Simulation summary

Crystal, Symmetry, Case, Method, Remark, Result, observed
inverse Heusler Mn₂CoGe, -, -, DFT-PBEsol, doubtful, total magnetic moment per atom 0.75 μB per atom, "saturation moment per atom = 0.7475 μB (polycrystal, 5 K, SQUID)"
hexagonal TaNb₄C₅, "P6̄m2, #187", -, PET-OMAD-S (machine-learned potential), without LO-TO splitting, highest optical phonon frequency at Γ 641 1/cm, -
orthorhombic In₂BP₂As, "Imm2, #44", -, PET-OMAD-S (machine-learned potential), -, lowest Γ-point phonon frequency excluding acoustic modes (imaginary reported as negative) 70.30 1/cm, -
monoclinic SnGe₃Si₂N₈, "Pm, #6", +1% biaxial strain in the (001) plane, DFT-PBE, -, maximum first-shell N–neighbour separation r_max 2.021 Å; strain along the (001) plane normal -0.608 %, -
cubic antiperovskite Ca₃NBi, -, -, DFT-PBE, doubtful: the gap is so narrow that the bands may be inverted, m_h* (harmonic average over directions) 0.102 mₑ, -
beta-Ga₂O₃, -, -1.2% biaxial strain in the (001) plane, MACE-MPA-0+D3(BJ) (machine-learned potential), -, average volume per atom 10.5 Å^3/atom, "unstrained Ga2O3 (C2/m): volume = 10.44 Å³/atom (273 K, diffraction)"
wurtzite InP, -, -, RPBE, -, computed band gap 0.50 eV, "InP (P63mc): band gap = 1.42 eV (nanostructure, 300 K, photoluminescence)"
Ir2CoNiSi4, Pm, +5.4% shear strain between [001] and [010], DFT-PBE, -, energy relative to the unstrained structure 13.46 meV/atom; shear stress τ 5.930 GPa, -
trigonal MgZnO₂, "P3m1, #156", -0.5% biaxial strain in the (0001) plane, rigid-ion Morse (force field), -, energy relative to the unstrained structure 0.293 meV/atom; average in-plane stress (tensile positive) -0.799 GPa, -
rhombohedral Hf₂ZrCr₂N₅, "R3m, #160", -, TPSS, -, electronic density of states near the Fermi level (within about 0.2 eV) 0.246 states/eV per atom; spin polarisation of the electronic states near the Fermi level -35.89 %; maximum spin magnetic moment on a single atom 2.448 μ_B, -
orthorhombic FePtAuNi, "Pmmm, #47", at 2 GPa, EAM (force field), -, average volume per atom 13.2 Å^3/atom, -
TiTaAl6, Cmmm, -1.5% biaxial strain in the (001) plane, DFT-r2SCAN, -, electronic density of states near the Fermi level (within about 0.2 eV) 0.266 states/eV per atom, -
cubic Cr₃AlN, "Pm3̄m, #221", on the lattice of Cr3GaN, DFT-PBE, -, computed band gap 0.00 eV, -
cubic Pb, "Fm3̄m, #225", -, PBEsol+SOC, -, electronic density of states near the Fermi level (within about 0.2 eV) 0.510 states/eV per atom; mean Fermi velocity ⟨v_F⟩ 13.47 10⁵ m/s, -
inverse spinel Mg₂SnO₄, "Imma, #74", -, DFT-PBE, -, average volume per atom 12.0 Å^3/atom, -
cubic RuNi₂Ge, "Fm3̄m, #225", -, DFT-PBEsol, -, electronic density of states near the Fermi level (within about 0.2 eV) 1.250 states/eV per atom; mean Fermi velocity ⟨v_F⟩ 1.735 10⁵ m/s, -